tetragonal GaIn$_4$N$_5$ (I4/m, no. 87) was studied in LDA, where its calculated smallest direct gap equals 0.872 eV. When Ga0.2In0.8N (alloy, P63mc) is measured, the band gap is 0.98 eV (film, 10 K, photoluminescence).
Within r²SCAN+rVV10, RbScMnCl6 (P312) (remark: doubtful) is found to have a hole mass (harmonic mean over directions) of 5.289 m_e.